compound, symmetry, system, theory, remark, volume [A^3/atom], experiment
CuPt-ordered In0.5Ga0.5As, No. 160, -, DFT (PBE), -, 27, -
hafnium tungsten carbide Hf3W3C5, No. 8, +0.5% (001) biaxial strain, DFT (r2SCAN), -, 12, -
ScInN2, P3m1, -, DFT (PBEsol), -, 15, -
wurtzite cadmium telluride, No. 186, -, DFT (PBE), -, 36, CdTe (F-43m): volume = 34.01 Å³/atom (diffraction)
GeIn2S2Te2, No. 119, -, DFT (PBEsol), -, 25, -
calcium iron vanadium oxide CaFe3V4O12, No. 12, -, PBE+U, -, 11, -
ordered CoSi0.5Ge0.5, No. 26, -, SevenNet-0 (machine-learned potential), -, 12, -
Ti4MoAl3, Cm, -1% biaxial strain in the (100) plane, DFT (r2SCAN), -, 16, -
Pb2SnSSe2, No. 71, -, r2SCAN+rVV10, -, 27, -
cobalt nickel oxide CoNi5O6, No. 164, -1.2% (0001) biaxial strain, AM05, -, 9, -
ordered Ba0.5Sr0.5TiO3, No. 123, -, PET-OMat-S (machine-learned potential), -, 13, -
In3GaTeSe3, P3m1, -, PET-OMat-S+D3(BJ) (machine-learned potential), -, 30, -
lithium strontium hafnium germanide Li2SrHfGe2, No. 189, [11-20] axis strained uniaxially by -3.6%, DFT (PBE), -, 20, -
zinc-blende ZnSe, -, +1% (111) biaxial strain, DFT (PBE), -, 24, unstrained ZnSe (F-43m): volume = 22.55 Å³/atom (diffraction)
zinc-blende gallium antimonide, No. 216, -, optB88-vdW, -, 31, -
intermetallic LaPb3, No. 221, -, PET-OMAD-S (machine-learned potential), -, 30, volume = 30.16 Å³/atom (diffraction)
Cr3Ru3P2, Pm, -1% biaxial strain in the (010) plane, DFT (PBEsol), -, 12, -
Ge3P4, No. 176, -, DFT-LDA, -, 22, -
zinc manganese telluride ZnMn2Te4, No. 227, -, DFT (PBE), -, 27, -
intermetallic PtCu2, No. 225, -, DFT (PBEsol), -, 16, -
BaMnSb2, I4/mmm, -, SevenNet-l3i5 (machine-learned potential), not the ground state, 31, volume = 31.22 Å³/atom (diffraction)
tetragonal lead titanate, -, -0.5% (001) biaxial strain, PET-MAD-S 1.6 (machine-learned potential), doubtful: it relaxed to a cell whose proportions differ from the given one's by over 8%, 13, "unstrained PbTiO3 (P4mm): volume = 12.67 Å³/atom (158 K, diffraction)"
ordered LiTa0.5Nb0.5O3, No. 12, [100] axis strained uniaxially by -1.2%, DFT (PBEsol), -, 12, -
RuFeO2F2, No. 15, -, PBE+U, -, 14, -